Calculations on litharge (PbO) (-1.5% (001) biaxial strain, out-of-plane dimension fixed) with PET-OMat-S+D3(BJ) (machine-learned potential) (remark: without LO-TO splitting) yield a top zone-centre optical mode of 422 cm^-1.
With LDA, we obtain for ordered Hg$_{0.5}$Zn$_{0.5}$Te (P3m1, #156) (remark: without LO-TO splitting) a top zone-centre optical mode of 181 cm^-1.
With SevenNet-0 (machine-learned potential), we obtain for SnSiC2 (P-4m2) (on the lattice of TiSiC2) (remark: without LO-TO splitting) a top zone-centre optical mode of 831 cm^-1.
With rev-vdW-DF2, we obtain for TiAl (Cmmm) (remark: without LO-TO splitting) a top zone-centre optical mode of 304 cm^-1.
Calculations on the zirconium titanium hafnium silicide Zr$_{2}$Ti$_{2}$Hf$_{3}$Si$_{5}$ (C2, #5) with PET-OMat-S (machine-learned potential) (remark: without LO-TO splitting) yield a top zone-centre optical mode of 336 cm^-1.
With PBEsol, we obtain for ordered Cd$_{0.5}$Zn$_{0.5}$Se (P3m1, #156) (remark: without LO-TO splitting) a top zone-centre optical mode of 210 cm^-1.
Calculations on tetragonal Co2 Cu4 Pt1 Ru1 (P4mm) with SevenNet-0 (machine-learned potential) (remark: without LO-TO splitting) yield a top zone-centre optical mode of 251 cm^-1.
With PBE, we obtain for a 2D form of yttrium zirconium chloride YZrCl$_{2}$ (biaxial in-plane strain ε = +2.4%) (remark: without LO-TO splitting) a top zone-centre optical mode of 281 cm^-1.
With PET-OMat-S (machine-learned potential), we obtain for Hf5SiN8 (F-43m) (remark: without LO-TO splitting) a top zone-centre optical mode of 816 cm^-1.
Calculations on the Ti-W-Al compound TiWAl$_{6}$ (P4/mmm, #123) with PET-MAD-S 1.6 (machine-learned potential) (remark: without LO-TO splitting) yield a top zone-centre optical mode of 382 cm^-1.
With PET-OMAD-S (machine-learned potential), we obtain for the yttrium scandium indium nitride YScIn$_{2}$N$_{4}$ (Pm, #6) (remark: without LO-TO splitting) a top zone-centre optical mode of 608 cm^-1.
With PBEsol, we obtain for calcite (CaCO$_{3}$) (P = 6 GPa) (remark: without LO-TO splitting) a top zone-centre optical mode of 1466 cm^-1. In the lab, CaCO3 (calcite, R-3c) shows a highest zone-centre phonon of 1440 cm⁻¹ (powder, film, micro-Raman).
With PET-OMat-S (machine-learned potential), we obtain for Ga$_{2}$InPAs$_{2}$ (P3m1, #156) (+2% [11$\bar{2}$0] uniaxial strain) (remark: without LO-TO splitting) a top zone-centre optical mode of 311 cm^-1.
With PET-OMAD-S (machine-learned potential), we obtain for ordered Cd$_{0.75}$Hg$_{0.25}$Se$_{0.75}$Te$_{0.25}$ (P3m1, #156) (remark: without LO-TO splitting) a top zone-centre optical mode of 185 cm^-1.
Calculations on anti-Ruddlesden-Popper Sr$_{4}$Sb$_{2}$O with PBE (remark: without LO-TO splitting) yield a top zone-centre optical mode of 284 cm^-1.
With MACE-MPA-0 (machine-learned potential), we obtain for the Ti-Rh-Al compound Ti$_{2}$RhAl$_{3}$ (Pmm2, #25) (remark: without LO-TO splitting) a top zone-centre optical mode of 338 cm^-1.